Formula & Space group & Case & Theory & Remark & Result & measured \\
\hline
GeS & Imma & - & HSE06+D3(BJ) & - & theoretical minimum direct band gap 1.025 eV & GeS (Pnma): smallest direct gap = 1.6 eV (single crystal, room-temperature absorption) \\
C6H6N4O2 & P-1, triclinic & at 6 GPa & HSE06+D3 & - & theoretical minimum direct band gap 3.764 eV & - \\
cadmium indium vanadium arsenide (Cd2InVAs4) & I-4, tetragonal & +1.5% biaxial strain in the (001) plane & HSE06 & doubtful: the k-points may have missed a band edge, or a crossing of bands & theoretical minimum direct band gap 0.975 eV & - \\
Cu4 Ge1 S8 Si1 Zn2 & C2, monoclinic & +2% uniaxial strain along [010] & PBEsol & - & theoretical minimum direct band gap 0.905 eV & - \\
copper indium gallium selenide (CuInGa4Se8) & P-42m, tetragonal & - & r2SCAN & - & theoretical minimum direct band gap 0.772 eV & - \\
CO2 (carbon dioxide) & P42/mnm, tetragonal & - & DD-RSH-CAM & - & theoretical minimum direct band gap 12.75 eV & - \\
Mg4SiGeO8 & F-43m & +0.75% biaxial strain in the (001) plane & HSE12s & - & theoretical minimum direct band gap 6.329 eV & - \\
AsS & C2/c & at 4.5 GPa & r2SCAN0 & - & theoretical minimum direct band gap 2.589 eV & - \\
keatite (silica) & - & +1.5% uniaxial strain along [001] & MVS & - & theoretical minimum direct band gap 6.823 eV & unstrained SiO2 (P42/mnm): optical gap = 8.75 eV (single crystal, 290 K, optical absorption threshold) \\
C6 N12 O16 & P21/c, monoclinic & at 2 GPa & HSE06+D3 & - & theoretical minimum direct band gap 4.072 eV & - \\
Au2 Cd1 Se4 Si1 & I-42m, tetragonal & on the lattice of Ag2CdSiSe4 & HSE06 & - & theoretical minimum direct band gap 0.427 eV & - \\
C2ZnN2 & I-42d & at 12 GPa & sX-LDA & - & theoretical minimum direct band gap 6.138 eV & - \\
C7H5Br2NO2 & P-1, triclinic & +3% uniaxial strain along [001], other dimensions held & r2SCAN+SOC & - & theoretical minimum direct band gap 2.969 eV & - \\
Ga1 Hg1 N3 O6 & R3, rhombohedral & - & HSE06 & - & theoretical minimum direct band gap 2.920 eV & - \\
Ag1 Cd1 Cu1 Ge1 Se2 Te2 & P1, triclinic & -2% uniaxial strain along [010] & HSE06 & - & theoretical minimum direct band gap 0.688 eV & - \\
B1 Ga1 P2 & P3m1, trigonal & +1.6% biaxial strain in the (11-20) plane, other dimensions held & HSE06 & - & theoretical minimum direct band gap 1.253 eV & - \\
GeAsSe & Pnna & - & HSE06+D3(BJ) & - & theoretical minimum direct band gap 2.479 eV & - \\
Cd3 Mg1 Se3 Te1 & Cm, monoclinic & - & HSE06 & - & theoretical minimum direct band gap 1.685 eV & - \\
CH7N7O4 & Pc, monoclinic & at 1.5 GPa & DD-r2SCANH & - & theoretical minimum direct band gap 5.715 eV & - \\
HfGeSi2O8 & P3 & -1.6% biaxial strain in the (0001) plane & PBEsol & - & theoretical minimum direct band gap 4.635 eV & - \\
barium bismuth phosphide (Ba3Bi2P4) & C2/c, monoclinic & - & HSE06 & - & theoretical minimum direct band gap 1.179 eV & - \\
SbCl5 (antimony pentachloride) & P63/mmc, hexagonal & at 1.5 GPa & HSE06+D3 & - & theoretical minimum direct band gap 2.919 eV; hole conductivity effective mass (directional harmonic mean) 3.428 m_e & - \\
magnesium mercury telluride (Mg2Hg3Te5) & I-4m2, tetragonal & - & B3LYP & - & theoretical minimum direct band gap 1.315 eV & - \\
Al1 Cl6 Sb1 & C2/m, monoclinic & - & GW (G₀W₀@r2SCAN) & - & theoretical minimum direct band gap 6.123 eV & - \\